We ran PET-MAD-S 1.6 (machine-learned potential) on nitratine (sodium nitrate) (at 6 GPa) and found that its volume per atom is 10.6 Å^3/atom. When NaNO3 (R-3c) at ambient pressure is measured, the volume is 12.48 Å³/atom (293 K, diffraction).
When TiZrHfN<sub>3</sub> [C2] is calculated with GGA-PBEsol, the volume per atom is 10.9 Å^3/atom.